H4NF [P6_3mc], (10-10)-oriented surface, 3.8-Å-thick slab by r2SCAN+D3(BJ) → calculated bandgap energy 6.5 eV
beta-CuGaO2, (100)-oriented surface, 13.3-Å-thick slab by GGA-PBEsol → calculated bandgap energy 0.2 eV [measured: bulk CuGaO2 (Pna21): band gap = 1.47 eV (powder, diffuse reflectance absorption edge)]
BiSbSTe2 [R3m] by HSE → calculated bandgap energy 0.7 eV
zinc-blende CdS [F-43m], (110)-oriented surface, 12.4-Å-thick slab by HSE06@PBE → calculated bandgap energy 2.3 eV [measured: bulk CdS (sphalerite, F-43m): band gap = 2.42 eV (298 K)]
chalcopyrite AgGaS2 [I-42d], (110) surface, 8.2 Å film by PW91 → calculated bandgap energy 1.6 eV [measured: bulk AgGaS2 (I-42d): band gap = 2.67 eV (powder, UV-visible diffuse reflectance)]
fcc Co, (110)-oriented surface, 6.2-Å-thick slab by r²SCAN → calculated bandgap energy 0.0 eV [measured: bulk Co (A1, Fm-3m): band gap = 0 eV (metallic, no gap)]
TiO2 [Pnma], (001)-oriented surface, 4.5-Å-thick slab by optB88-vdW → calculated bandgap energy 2.2 eV [measured: bulk TiO2 (anatase, I41/amd): band gap = 3.2 eV]
Zn3S2Se [Cm] by r2SCAN+D3(BJ)-ATM → calculated bandgap energy 2.3 eV
SrCu2Sb2 [P4/nmm], (100)-oriented surface, 6.9-Å-thick slab by GGA-PBE → calculated bandgap energy 0.0 eV [measured: bulk SrCu2Sb2 (P4/nmm): band gap = 0 eV (a metal, no gap)]
WMo2 [C2/m], (010)-oriented surface, 8.9-Å-thick slab by vdW-DF2 → calculated bandgap energy 0.0 eV
SnSSe [P-3m1], sheet, 2 layers by PBE0@PBE → calculated bandgap energy 2.2 eV [measured: SnSSe (alloy, P-3m1): band gap = 1.59 eV (nanostructure, diffuse reflectance)]
TlF-I [P4/nmm], sheet, 4 layers by HSE06@PBE → calculated bandgap energy 3.9 eV
Mo [Im-3m], (001) surface, 7.8 Å film by WC → calculated bandgap energy 0.0 eV [measured: bulk Mo (Im-3m): band gap = 0 eV (a metal, no gap)]
YBiSSe2 [R3m] by SCAN → calculated bandgap energy 1.4 eV
w-BN [P63mc], (11-20) surface, 3.8 Å film by non-SCC DFTB+LJ (tight binding) → calculated bandgap energy 3.7 eV [measured: bulk BN (phase not stated): band gap = 6.4 eV (300 K, indirect)]
ordered Ge0.25Si0.75C [P-43m] by HSE → calculated bandgap energy 2.4 eV
Bi4SSe5 [Pm], sheet, 1 layer by HSE06@PBE → calculated bandgap energy 1.5 eV
ordered Sb2S1.5Te1.5 [C2/m], (010)-oriented surface, 8.2-Å-thick slab by HSE06+D3(BJ) → calculated bandgap energy 1.9 eV
graphite (C) [P6_3/mmc] by vdW-DF-cx → calculated bandgap energy 0.0 eV [measured: band gap = 0.0 eV (graphite, 0 K)]
Y2CoAgSb2 [R3m], (11-20)-oriented surface, 9.1-Å-thick slab by WC → calculated bandgap energy 0.2 eV
BaSn [Cmcm], (100)-oriented surface, 8.1-Å-thick slab by GGA-PBEsol → calculated bandgap energy 0.0 eV
hcp Mg, (0001)-oriented surface, 10.3-Å-thick slab by rSCAN → calculated bandgap energy 0.0 eV [measured: bulk Mg (hex, P63/mmc): band gap = 0 eV (a metal, no gap)]
3C-SiC by GGA-PBE → calculated bandgap energy 1.4 eV [measured: band gap = 2.36 eV (3C, 298 K)]
Li8S3O [Pm-3m] by HSE06@PBE → calculated bandgap energy 4.1 eV